First-principles data

r²SCAN run on LiAgAl intermetallic in P3m1 finished: cell volume per atom = 15.4 Å³ per atom
r²SCAN run on Li3Mg2F7 (lithium magnesium fluoride) in Cmc21 finished: cell volume per atom = 9.8 Å³ per atom
r²SCAN+U run on CaLaFe2O6 (calcium lanthanum iron oxide) in Pmn21 finished: cell volume per atom = 11.5 Å³ per atom [expt.: CaLaFe2O6 (P-1): volume 12.11 Å³/atom (diffraction)]
r²SCAN run on Hf2TaFe intermetallic in P4/mmm finished: cell volume per atom = 17.8 Å³ per atom
r²SCAN+U run on TlGa2NpBr6 (thallium gallium neptunium bromide) in P21/c finished: cell volume per atom = 35.2 Å³ per atom
r²SCAN+U run on HgInUBr6 in P-31c finished: cell volume per atom = 42.6 Å³ per atom
r²SCAN run on TaNbAl6 intermetallic in P4/mmm finished: cell volume per atom = 15.7 Å³ per atom
r²SCAN+rVV10 run on BaGeSe2 in Pmc21 finished: cell volume per atom = 28.8 Å³ per atom
r²SCAN run on Y2Sc2C in P-3m1 finished: cell volume per atom = 23.7 Å³ per atom
r²SCAN run on PtAuSn6 in C2/m finished: cell volume per atom = 27.1 Å³ per atom
r²SCAN run on BaCa2Pt9 intermetallic in R-3m finished: cell volume per atom = 18.9 Å³ per atom
r²SCAN+rVV10 run on C17H18N2O2 in P-1 finished: cell volume per atom = 8.8 Å³ per atom
r²SCAN+rVV10 run on Ag3Sn4Se8 in C2/m finished: cell volume per atom = 23.9 Å³ per atom
r²SCAN run on MnPt3Ge (manganese platinum germanide) in P-1 finished: cell volume per atom = 15.3 Å³ per atom
r²SCAN+rVV10 run on Rb3Ce2NdSe6 (rubidium cerium neodymium selenide) in C2/m finished: cell volume per atom = 32.7 Å³ per atom
r²SCAN run on PtAu2F8 (platinum gold fluoride) in P21/c finished: cell volume per atom = 13.7 Å³ per atom
r²SCAN run on CaZnGa6 intermetallic in P4/mmm finished: cell volume per atom = 19.1 Å³ per atom
r²SCAN+rVV10 run on BaZnBi2 intermetallic in I4/mmm finished: cell volume per atom = 31.6 Å³ per atom
r²SCAN+rVV10 run on RbNp2S4 in P2/m finished: cell volume per atom = 31.8 Å³ per atom
r²SCAN run on VMoSb4 (vanadium molybdenum antimonide) in Cm finished: cell volume per atom = 21.4 Å³ per atom
r²SCAN+rVV10 run on C18H13N3 in P-1 finished: cell volume per atom = 9.5 Å³ per atom
r²SCAN run on PdO2 (palladium oxide) in Pnnm finished: cell volume per atom = 10.4 Å³ per atom
r²SCAN run on Fe2Pt2Cu3 intermetallic in C2/m finished: cell volume per atom = 13.0 Å³ per atom
r²SCAN run on Rb2BeF4 in Pnma finished: cell volume per atom = 16.3 Å³ per atom [expt.: volume 16.21 Å³/atom (diffraction)]